First-principles data

[SevenNet-l3i5+D3(BJ) (machine-learned potential)] ZnMg3O2S2 (C2, no. 5): cell volume per atom = 16.0 Å³ per atom
[HSE] In3Sc2La (P4/mmm, no. 123): cell volume per atom = 25.1 Å³ per atom
[r²SCAN] In2AsN (P4/mmm, no. 123), P = 4 GPa: cell volume per atom = 17.5 Å³ per atom
[HSE] GaInLi2O4 (I-4, no. 82), P = 6 GPa: cell volume per atom = 11.1 Å³ per atom
[GGA-PBEsol] alpha-silver gallate, -3% [1-100] uniaxial strain: cell volume per atom = 11.8 Å³ per atom; vs measured: unstrained AgGaO2 (Pna21): volume = 13.59 Å³/atom (293 K, diffraction)
[LDA] GaPdLaCa (F-43m, no. 216): cell volume per atom = 22.7 Å³ per atom
[r²SCAN] Zn4MgSe2Te3 (R3m, no. 160), +1% [1-100] uniaxial strain: cell volume per atom = 27.2 Å³ per atom
[GGA-PBEsol] Mg3BN3 (P4/mmm), at 16 GPa: cell volume per atom = 9.6 Å³ per atom; vs measured: Mg3BN3 (P63/mmc) at ambient pressure: volume = 12.46 Å³/atom (diffraction)
[GGA-PBEsol] SrBaKRbCl6 (R3, no. 146): cell volume per atom = 34.9 Å³ per atom
[HSE] A15 Nb3Si (Pm-3n, no. 223): cell volume per atom = 16.4 Å³ per atom; vs measured: Nb3Si (Pm-3m): volume = 18.79 Å³/atom (diffraction)
[PET-OMat-S (machine-learned potential)] VY2AsO8 (I-4m2, no. 119): cell volume per atom = 13.6 Å³ per atom
[PET-OMat-S (machine-learned potential)] Hg2Mg4SeTe5 (P3m1): cell volume per atom = 34.2 Å³ per atom
[r²SCAN] GeO2 (I-42d): cell volume per atom = 16.0 Å³ per atom; vs measured: GeO2 (P42/mnm): volume = 9.26 Å³/atom (diffraction)
[rVV10] SnPd5As (P4/mmm, no. 123): cell volume per atom = 17.2 Å³ per atom
[HSE] TiSiC2 (P3m1, no. 156), P = 6 GPa: cell volume per atom = 11.2 Å³ per atom
[PET-MAD-S 1.6 (machine-learned potential)] Ba2AuCu (Amm2): cell volume per atom = 32.3 Å³ per atom
[r²SCAN] diamond-cubic germanium, P = 2 GPa: cell volume per atom = 22.2 Å³ per atom; vs measured: Ge (Fd-3m) at ambient pressure: volume = 22.64 Å³/atom (298 K, diffraction)
[rVV10] NbZrSe4 (P2/m, no. 10): cell volume per atom = 24.2 Å³ per atom
[MEAM (force field)] CoFe2Mn (R-3m, no. 166): cell volume per atom = 11.8 Å³ per atom
[SevenNet-l3i5 (machine-learned potential)] FeMn3Hf2 (R-3m, no. 166): cell volume per atom = 14.3 Å³ per atom
[MACE-MPA-0 (machine-learned potential)] TlSbTeO6 (P312, no. 149), biaxially strained by -1% in the (0001) plane: cell volume per atom = 17.1 Å³ per atom
[GGA-PBEsol] Au2Ge2BiSb (Pm), +1% uniaxial strain along [001]: cell volume per atom = 22.3 Å³ per atom
[r²SCAN] scandium monotelluride (ScTe) (P4/nmm, no. 129): cell volume per atom = 25.7 Å³ per atom; vs measured: ScTe (P63/mmc): volume = 24.71 Å³/atom (293 K, diffraction)
[vdW-DF2] Cd5S2Se3 (R3m, no. 160), biaxially strained by +0.5% in the (0001) plane: cell volume per atom = 30.7 Å³ per atom
[r2SCAN+SOC] In2PdLaSi (Imm2, no. 44): cell volume per atom = 22.2 Å³ per atom
[PET-MAD-S 1.6 (machine-learned potential)] Ga3ZnBa (I-4m2, no. 119): cell volume per atom = 22.0 Å³ per atom
[GGA-PBEsol] YAl (Pm-3m): cell volume per atom = 22.6 Å³ per atom
[r²SCAN] AlAgTeSe (Pm, no. 6): cell volume per atom = 27.9 Å³ per atom
[r²SCAN] Al2LaBaGe2 (P-3m1, no. 164): cell volume per atom = 25.9 Å³ per atom
[MACE-MPA-0 (machine-learned potential)] C54 titanium disilicide (Fddd, no. 70): cell volume per atom = 14.0 Å³ per atom; vs measured: volume = 14.14 Å³/atom (diffraction)
[PET-OMat-S (machine-learned potential)] In5AlSb6 (P-4m2): cell volume per atom = 35.4 Å³ per atom
[BLYP] CuPd2V (P4/mmm, no. 123): cell volume per atom = 14.7 Å³ per atom